Calculated properties

PET-OMat-S (machine-learned potential) gives YGaAlN3 (P3m1) a volume of 11.0 Å³ per atom. GGA-PBEsol gives MoP (P-6m2) (-1% (0001) biaxial strain) a volume of 14.0 Å³ per atom. In the lab, unstrained MoP (P-6m2) shows a volume of 14.35 Å³/atom (diffraction).